With PBEsol, we obtain for substitutional vanadium on the Ta site in TiTaC2 (R-3m, no. 166) (1 in every 7 substituted) a density of states within about 0.4 eV of the Fermi level of 0.313 states/eV per atom.
Calculations on a sheet of Cr2SbBr2I (Pmm2, no. 25) (1 monolayer) with rev-vdW-DF2 (remark: doubtful) yield a work function of 5.38 eV.
Calculations on HfSnC2 (Cm, no. 8) with PET-MAD-S 1.6 (machine-learned potential) yield a volume of 15.9 Å³ per atom.
With PBE+D3(BJ), we obtain for Ga substituting for Cu (8-fold site) in Cu2SeTe (Pmm2) (1 in 16) (remark: doubtful) a substitution energy of -0.48 eV.
Calculations on the (100) Li2MgZrO4 surface (I-4m2, no. 119) (10.5 Å slab) with r²SCAN+D3(BJ)-ATM yield a calculated band gap of 3.59 eV.
With LAK, we obtain for a neutral vacancy on the Sb sublattice in rock-salt yttrium antimonide (Fm-3m, no. 225) (32-atom simulation cell) a density of states within about 0.4 eV of the Fermi level of 0.200 states/eV per atom.
When GeO2 (P3221) is measured, the band gap is 6.6 eV (hexagonal, quartz type). With LDA, we obtain for α-quartz germania (P3221, no. 154) a calculated band gap of 2.81 eV.
Calculations on Nb2CrMnP2 (Pmn21, no. 31) with AM05 yield a net magnetic moment of 0.46 μB per atom.
With LDA, we obtain for a neutral C-on-Si antisite (site 2 of 4) in Si4CGe3 (R3m) (32-atom cell, from the pure elements) (remark: doubtful: it includes the strain energy of another functional's geometry) a formation energy of 2.12 eV.
Calculations on the (100) MgZr2TiBi2 surface (Immm, no. 71) (6.3 Å slab) with PBE (remark: doubtful: the cell's symmetry or starting geometry may have kept it from a lower structure) yield a work function of 3.76 eV.
When C (graphene, P63/mmc) is measured, the work function is 4.6 eV (monolayer). With vdW-DF, we obtain for a sheet of rhombohedral graphite (carbon) (layer count 3) (remark: doubtful) a work function of 4.45 eV.
Calculations on a neutral F vacancy (site 3 of 4) in CsP4F13 (I-4) (36-atom cell) with PBE yield a mean outward shift of the defect site's first shell of neighbours of -0.003 Å and a largest shift of a host atom of 0.367 Å.
In the lab, LiCu2P2 (I4/mmm) shows a = 3.887, c = 9.55 Å (diffraction). With PBE, we obtain for LiCu2P2 (I4/mmm) a lattice constant a of 3.911 Å and a lattice constant c of 9.557 Å.
Calculations on a sheet of W2MoS5Se (Cm, no. 8) (1 monolayer) with PBE+D3(BJ) yield a mean distance to the nearest neighbour of 2.420 Å, a height between the outermost atoms of 3.311 Å, a lattice constant a of 5.503 Å and a lattice constant b of 9.533 Å.
With rSCAN, we obtain for the (11-20) SnGe2SeTe2 surface (P3m1, no. 156) (4.2 Å slab) an electron affinity of 3.96 eV.
Calculations on the (110) fluorite-type platinum dialuminide surface (Fm-3m, no. 225) (8.4 Å slab) with PBE (remark: doubtful) yield a density of states within about 0.2 eV of the Fermi level of 0.446 states/eV per atom.
In experiments on VN (Fm-3m), the formation enthalpy is -217.2 kJ/mol (298 K). With revPBE, we obtain for WC-type VN (P-6m2) (remark: doubtful: it includes the strain energy of another functional's geometry) a formation energy of -1.02 eV per atom.
With r²SCAN+D3(BJ), we obtain for substitutional Y on the Hf site (6-fold site) in Hf2S2SeTe (P3m1, no. 156) (1 in every 8 substituted) a substitution energy of -0.35 eV.
Calculations on the (010) FeB-type YNi surface (Pnma, no. 62) (8.1 Å slab) with r2SCAN yield a density of states within about 0.2 eV of the Fermi level of 0.685 states/eV per atom.
With PBEsol, we obtain for Cs4PF (Pmn21, no. 31) a formation energy of -1.00 eV per atom.
Calculations on a neutral Sn-on-S antisite in Cu2ZnSnS4 (I-4) (32-atom cell, from the pure elements) with PBE yield a formation energy of 2.21 eV.
With PBE, we obtain for a neutral vacancy on the As sublattice in gallium(III) arsenide (P-3m1, no. 164) (36-atom simulation cell) a mean outward shift of the defect site's first shell of neighbours of 0.308 Å and a largest shift of a host atom of 0.321 Å.
With PBEsol, we obtain for a neutral vacancy on the Se sublattice (site 1 of 2) in Ge6S3Se2Te (P3m1, no. 156) (vs. pure elements, 36 atoms/cell) a formation energy of 2.49 eV.
Calculations on the (110) surface of CsKSnCl6 (F-43m) (7.4 Å film) with WC yield an electron affinity of 4.49 eV.